First-principles data

CTiV (P$\bar{3}$m1, No. 164), SL with (m, n) = (2, 2) by PET-MAD-S 1.6 (machine-learned potential) => elastic stiffness coefficient c$_{44}$ 20.68 GPa, Poisson's ratio (Voigt–Reuss–Hill average) 0.335, longitudinal wave speed c$_L$ in a polycrystal 6.809 km/s, v$_t$ (polycrystal) 3.395 km/s, θ$_D$^el 497.0 K
zinc-blende ZnS, ε$_{biax}$ = +1.6% in the (110) plane by QSGW => calculated direct band gap 3.952 eV; vs experiment: unstrained ZnS (cubic, F-43m): band gap 3.67 eV (298 K)
LiYSSe (R3m) by HISS => calculated VBM–CBM gap 3.06 eV
GaZn$_2$LaMg (I$\bar{4}$m2, No. 119) by DFT-r2SCAN => atomic volume 20.9 Å³ per atom
Bi$_4$SnSe$_7$ (P$\bar{3}$m1, No. 164) by rVV10 => atomic volume 29.7 Å³ per atom
beta-Y2Si2O7 (C2/m), -1% biaxial strain in the (001) plane by MACE-MPA-0 (machine-learned potential) => atomic volume 13.3 Å³ per atom; vs experiment: unstrained Y2Si2O7 (C2/m): volume 12.92 Å³/atom (280 K, diffraction)
Zn$_4$CdSeTe$_4$ (R3m, No. 160) by DFT-r2SCAN => formation energy from the elements -0.58 eV atom⁻¹
A15 Nb3Ge (Pm-3n), +1.5% uniaxial strain along [001] by HISS+SOC => mean density of states in a window of roughly ±0.2 eV centred on E$_F$ 0.799 states/eV per atom
La$_2$AsSe (P4/mmm, No. 123) by DFT (LDA) => formation energy from the elements -1.84 eV atom⁻¹
SnZrSSe$_3$ (Cm, No. 8) by r2SCAN0+SOC => calculated direct band gap 2.529 eV
BiLiSSe (R3m, No. 160) by DFT-PBEsol (remark: doubtful) => total (electronic + ionic) dielectric constant 71.2
Ti$_2$BiLiO$_6$ (P4mm, No. 99) by PBE0 (remark: doubtful: the cell is unstable against strain in DFT) => elastic stiffness coefficient c$_{11}$ 232.7 GPa, elastic stiffness coefficient c$_{12}$ 21.34 GPa, elastic stiffness coefficient c$_{13}$ 46.52 GPa, elastic stiffness coefficient c$_{33}$ 56.24 GPa, elastic stiffness coefficient c$_{44}$ -14.78 GPa
GaInN$_2$ (P$\bar{4}$m2, No. 115) by SCAN+rVV10 => formation energy referenced to the F$\bar{4}$3m phases of GaN and InN 50.51 meV atom⁻¹
Sc$_4$OSe$_3$ (Cmmm, No. 65) by DFT-PBEsol => formation energy from the elements -1.88 eV atom⁻¹
NbCaSbO$_6$ (Cm, No. 8) by MACE-MPA-0+D3(BJ) (machine-learned potential) (remark: without LO-TO splitting) => maximum zone-center phonon frequency (no LO-TO splitting) 830 cm^-1
Mg$_3$N$_2$ (R$\bar{3}$c, No. 167), [0001] axis strained uniaxially by -0.5% by TASK => calculated direct band gap 2.740 eV; vs experiment: unstrained Mg3N2 (Ia-3): band gap 2.8 eV
Ge$_5$Si$_2$C (P3m1, No. 156), [11$\bar{2}$0] axis strained uniaxially by +1.5% by DFT-r2SCAN => mean density of states in a window of roughly ±0.2 eV centred on E$_F$ 0.062 states/eV per atom, E$_{strain}$ 1.925 meV atom⁻¹, axial stress under uniaxial loading (tensile positive) 2.101 GPa
SnThK$_2$S$_4$ (P2/m, No. 10) by B1WC => calculated VBM–CBM gap 2.18 eV
ZrTiAs2 (P-3m1) by PET-OMat-S (machine-learned potential) => bulk modulus 109 GPa
Sc2PdCu (P4/mmm), on the lattice of Sc2PdAg by DFT-r2SCAN => (ρλ)_ab 8.189 10⁻¹⁶ Ω m², c-axis resistivity–mean free path product 9.215 10⁻¹⁶ Ω m²
Ga$_3$AlBa$_2$O$_8$ (P1, No. 1) by rev-vdW-DF2 => calculated VBM–CBM gap 3.45 eV
TaSbO (P21/c) by TASK => calculated VBM–CBM gap 0.00 eV
AlIn$_3$AsSb$_3$ (Pm, No. 6) by SOGGA => bulk modulus 49 GPa
SiSSe (Ima2) by HSE06+D3 => a-axis lattice constant 5.681 Å, unit-cell parameter b 10.47 Å, lattice constant c 5.714 Å, mass per unit volume 2.719 g/cm^3, average nearest-neighbour interatomic distance 2.177 Å, d$_{min}$(S–first shell) 2.132 Å; vs experiment: SiSSe (phase not stated): density 2.63 g/cm³ (orthorhombic, shock-synthesised)